Volume: calculated and measured

C5H3N2S2 (P21)
- calculated, r²SCAN+rVV10: 11.57 Å³/atom
- lab: 12.43 Å³/atom (296 K, diffraction)

CaTiN2 (Pmmn)
- calculated, PBE: 13.55 Å³/atom
- calculated, r2SCAN: 13.35 Å³/atom
- calculated, PBEsol: 13.09 Å³/atom
- lab: 13.41 Å³/atom (293 K, diffraction)

Hg3Se2Br2 (C2/m)
- calculated, PBEsol: 28.84 Å³/atom
- calculated, r2SCAN: 30.2 Å³/atom
- calculated, PBE: 32.15 Å³/atom
- lab: 28.79 Å³/atom (diffraction)

RbH3C4O4Cl4 (P-1)
- calculated, HSE06+D3: 15.8 Å³/atom
- calculated, r²SCAN+rVV10: 15.19 Å³/atom
- lab: 16.44 Å³/atom (295 K, diffraction)